{"formula": "Bi1 Cs6 Na1 Te1", "sg": "P-6, no. 174", "xc": "GGA-PBE", "magnetization M [μ_B/atom]": 0.00}
{"formula": "Cs1 Li1 Se2 Sn1", "sg": "Pnma, no. 62", "xc": "r2SCAN+rVV10", "magnetization M [μ_B/atom]": 0.00}
{"formula": "As1 Bi1 K1 Na1", "sg": "P21/c, no. 14", "xc": "r2SCAN+rVV10", "ρ_calc [g cm⁻³]": 4.57, "atomisation energy per atom [eV/atom]": 2.36}
{"formula": "Be1 Cl1 H1", "sg": "Cmc21, no. 36", "xc": "r2SCAN+rVV10", "atomic volume [A^3/atom]": 14.2}
{"formula": "K1 La1 Te4 Th1", "sg": "I212121, no. 24", "xc": "HSE06 hybrid DFT", "calculated VBM–CBM gap [eV]": 1.65}
{"formula": "Pr1 Zn2", "sg": "Imma, no. 74", "xc": "GGA-PBE", "ρ_calc [g cm⁻³]": 6.84, "energy relative to the most stable decomposition products [meV atom⁻¹]": -34, "density of states at the Fermi energy [per eV per atom]": 0.87}
{"formula": "Au1 Cu3 Sr2", "sg": "P6/mmm, no. 191", "xc": "r2SCAN meta-GGA", "modulus of rigidity (G) [GPa]": 23.3, "modulus of elasticity in tension [GPa]": 61.2}
{"formula": "RaLaMn2O5", "sg": "Pmc21", "xc": "r2SCAN meta-GGA", "formation enthalpy [eV/atom]": -2.68}
{"formula": "CuCl2", "sg": "I41/a", "experiment": "CuCl2 (C2/m): volume = 21.92 Å³/atom (diffraction)", "xc": "r2SCAN+rVV10", "atomic volume [A^3/atom]": 20.9}
{"formula": "Ir1 La2 Si2", "sg": "Fdd2, no. 43", "xc": "GGA-PBE", "formation enthalpy [eV/atom]": -0.80}
{"formula": "caesium tetraiodoaluminate", "sg": "I-4, no. 82", "xc": "r2SCAN+rVV10", "atomic volume [A^3/atom]": 43.4}
{"formula": "K1 O8 V4", "sg": "C2/m, no. 12", "xc": "r2SCAN+U", "ρ_calc [g cm⁻³]": 4.22, "energy relative to the most stable decomposition products [meV atom⁻¹]": 3}
{"formula": "Ga1 Zr1", "sg": "R-3m, no. 166", "xc": "r2SCAN meta-GGA", "ρ_calc [g cm⁻³]": 7.23, "energy relative to the most stable decomposition products [meV atom⁻¹]": 143, "atomisation energy per atom [eV/atom]": 4.85, "density of states at the Fermi energy [per eV per atom]": 0.37}
{"formula": "double perovskite Cs2LiLuCl6", "xc": "r2SCAN meta-GGA", "atomic volume [A^3/atom]": 28.2}
{"formula": "Fe1 H3 Mn4", "sg": "C2/m, no. 12", "xc": "r2SCAN meta-GGA", "largest site-resolved magnetic moment [μ_B]": 2.88, "saturation magnetisation μ_0M_s [T]": 0.00, "magnitude of the spin polarization at the Fermi level [%]": 0.0, "energetic preference for ferromagnetism over the lowest-lying alternative ordering [meV per magnetic atom]": -56.6}
{"formula": "Cs1 F12 Na3 Th2", "sg": "P3, no. 143", "xc": "r2SCAN meta-GGA", "atomic volume [A^3/atom]": 16.5}